Comparing methods with experiment: volume

Er2B2O5Cl2 (Pbam): calculated: r²SCAN 17.62 Å³/atom | experiment: 17.85 Å³/atom (diffraction)
C16 Zr2Ni (I4/mcm): calculated: PBE0 18.25 Å³/atom; HSE 18.27 Å³/atom; GGA-PBEsol 17.69 Å³/atom; MS2 18.06 Å³/atom; r²SCAN 18.3 Å³/atom; GGA-PBE 18.45 Å³/atom; optB86b-vdW 17.96 Å³/atom; DFT-LDA 17.15 Å³/atom | experiment: 18.32 Å³/atom (diffraction); 18.47 Å³/atom (diffraction)
Ba3SmRu2O9 (P63/mmc): calculated: r²SCAN 14.98 Å³/atom | experiment: 14.79 Å³/atom (diffraction); 14.85 Å³/atom (diffraction)
C12H16FeN2O8 (C2/m): calculated: r2SCAN+rVV10 8.84 Å³/atom | experiment: 9.48 Å³/atom (293 K, diffraction)
MoH5C9O3F3 (P1): calculated: rVV10 11.68 Å³/atom; r2SCAN+rVV10 11.47 Å³/atom; PET-OMat-S+D3(BJ) (machine-learned potential) 12.13 Å³/atom; r2SCAN+D3(BJ)-ATM 11.84 Å³/atom; HSE06+D3(BJ) 12.07 Å³/atom; r2SCAN+D3(BJ) 11.71 Å³/atom | experiment: 12.06 Å³/atom (123 K, diffraction)
BaNd2NiO5 (Immm): calculated: r²SCAN 14.82 Å³/atom; GGA-PBE 15.05 Å³/atom; r2SCAN+U 14.87 Å³/atom; r2SCAN+rVV10 14.62 Å³/atom; HSE 14.75 Å³/atom | experiment: 14.70 Å³/atom (diffraction)
CeAuSb (P63/mmc): calculated: r²SCAN 26.42 Å³/atom; r2SCAN+rVV10 26.04 Å³/atom | experiment: 25.56 Å³/atom (295 K, diffraction)
Rb2CrF5 (Pnma): calculated: r2SCAN+rVV10 15.67 Å³/atom; r2SCAN+U 16.13 Å³/atom | experiment: 16.11 Å³/atom (diffraction)
PbFCl-type NdSF: calculated: GGA-PBE 18.25 Å³/atom; SevenNet-l3i5 (machine-learned potential) 18.2 Å³/atom; r²SCAN 17.77 Å³/atom; GGA-PBEsol 17.15 Å³/atom; CHGNet 0.3.0 (machine-learned potential) 18.21 Å³/atom; SevenNet-0 (machine-learned potential) 18.21 Å³/atom; PET-OMat-S+D3(BJ) (machine-learned potential) 17.72 Å³/atom | experiment: 17.76 Å³/atom (diffraction); 17.88 Å³/atom (diffraction)
Nd4N2Se3 (C2/c): calculated: r²SCAN 24.15 Å³/atom | experiment: 23.47 Å³/atom (diffraction)
KMnP (P4/nmm): calculated: GGA-PBE 27.79 Å³/atom; PET-OMat-S (machine-learned potential) 26.21 Å³/atom; GGA-PBEsol 25.88 Å³/atom; r2SCAN+rVV10 22.28 Å³/atom; r²SCAN 22.78 Å³/atom | experiment: 23.36 Å³/atom (diffraction); 22.77 Å³/atom (diffraction)
CdCrF6 (R-3): calculated: HISS 14.81 Å³/atom; r²SCAN 13.31 Å³/atom; GGA-PBE 14.85 Å³/atom; HSE 14.66 Å³/atom; r2SCAN+U 13.31 Å³/atom; B1WC 14.06 Å³/atom; LDA+U 12.23 Å³/atom; GGA-PBEsol 13.62 Å³/atom | experiment: 13.42 Å³/atom (diffraction)